Simulation summary

1. WInN₃ [#26]: DFT (PBEsol) (remark: without LO-TO splitting) ω_max(Γ) 879 cm-1
2. Al₂Ni₄TiSc [#187]: DFT (PBEsol) (remark: without LO-TO splitting) ω_max(Γ) 373 cm-1
3. Co5Al [P-62m]: EAM (force field) (remark: without LO-TO splitting) ω_max(Γ) 391 cm-1
4. Co₅Rh₃ [#119]: PET-OMat-S (machine-learned potential) (remark: without LO-TO splitting) ω_max(Γ) 223 cm-1
5. PbMgS2 [P3m1]: PET-MAD-S 1.6 (machine-learned potential) (remark: without LO-TO splitting) ω_max(Γ) 328 cm-1
6. InB3P4 [P-4m2]: GFN1-xTB (tight binding) (remark: without LO-TO splitting) ω_max(Γ) 707 cm-1
7. BiNiPt₆ [#123]: DFT (r2SCAN) (remark: doubtful; without LO-TO splitting) ω_max(Γ) 183 cm-1
8. Cr₂ScSi₂ [#139]: MACE-MPA-0 (machine-learned potential) (remark: not the ground state; without LO-TO splitting) ω_max(Γ) 395 cm-1
9. Ge [#12]: GFN1-xTB (tight binding) (remark: without LO-TO splitting) ω_max(Γ) 245 cm-1 [observed: Ge (Fd-3m): highest zone-centre phonon = 301 cm⁻¹ (Raman spectroscopy)]
10. In7GaAs4Sb4 [Pm]: PET-OMat-S (machine-learned potential) (remark: without LO-TO splitting) ω_max(Γ) 203 cm-1
11. IrNiGe₂ [#11]: PET-OMat-S (machine-learned potential) (remark: without LO-TO splitting) ω_max(Γ) 265 cm-1
12. TiMgSi₂O₇ [#5]: SevenNet-0 (machine-learned potential) (remark: without LO-TO splitting) ω_max(Γ) 1061 cm-1
13. CrP2 [P63/mmc]: DFT (PBEsol) (remark: without LO-TO splitting) ω_max(Γ) 600 cm-1
14. Al₄Ir₃Co₂ [#47]: PET-OMat-S (machine-learned potential) (remark: without LO-TO splitting) ω_max(Γ) 391 cm-1
15. PbSiO₄ [#216]: SevenNet-l3i5 (machine-learned potential) (remark: without LO-TO splitting) ω_max(Γ) 978 cm-1
16. C₁₄H₁₆N₂O₆ [#2], 8 GPa: rVV10 (remark: doubtful: the cell isn't fully relaxed; without LO-TO splitting) ω_max(Γ) 3550 cm-1
17. BClBrI [#11]: PET-MAD-S 1.6+D3(BJ) (machine-learned potential) (remark: without LO-TO splitting) ω_max(Γ) 872 cm-1
18. TaVCN [R-3m]: SevenNet-0 (machine-learned potential) (remark: without LO-TO splitting) ω_max(Γ) 535 cm-1
19. Zn₅CdS₄Te₂ [#146]: Stillinger-Weber (force field) (remark: without LO-TO splitting) ω_max(Γ) 437 cm-1
20. W₂Nb₅ [#139]: PET-OMat-S (machine-learned potential) (remark: without LO-TO splitting) ω_max(Γ) 232 cm-1
21. GaFeMnMo [#216]: PET-OMat-S (machine-learned potential) (remark: without LO-TO splitting) ω_max(Γ) 282 cm-1
22. hcp Ru [#194], (0001)-plane biaxial strain: +1.6%, cell clamped out of plane: EAM (force field) (remark: without LO-TO splitting) ω_max(Γ) 333 cm-1
23. In₂Sb₂Se₃Te₃ [#10]: rVV10 (remark: without LO-TO splitting) ω_max(Γ) 174 cm-1
24. Pt₄CdCa₂Ge₃ [#115]: DFT (PBEsol) (remark: without LO-TO splitting) ω_max(Γ) 257 cm-1